bismuth oxyselenide (I4/mmm, no. 139); DFT-r2SCAN; ΔEf -1.05 eV/atom [lab value: formation enthalpy = -438 kJ/mol (give or take 0.035, at 298 K, from decomposition pressures)]
Cs4Tl3Fe2F11 (I4/mmm); r2SCAN+U; ΔEf -2.50 eV/atom
Cu₅Zr₂ (R3̄m, no. 166); DFT-r2SCAN; ΔEf -0.09 eV/atom
PtGdCe (Pnma, no. 62); DFT-r2SCAN; ΔEf -0.85 eV/atom
Bi₂AgMnNa₃ (C2, no. 5); r2SCAN+rVV10; ΔEf -0.22 eV/atom
K2V5O10 (C2/m); r2SCAN+U; ΔEf -2.46 eV/atom
HfCr₃MgN₅ (Cm, no. 8); DFT-r2SCAN; ΔEf -1.17 eV/atom
Cr₅Sr₄O₉ (Cmmm, no. 65); DFT-r2SCAN; ΔEf -2.45 eV/atom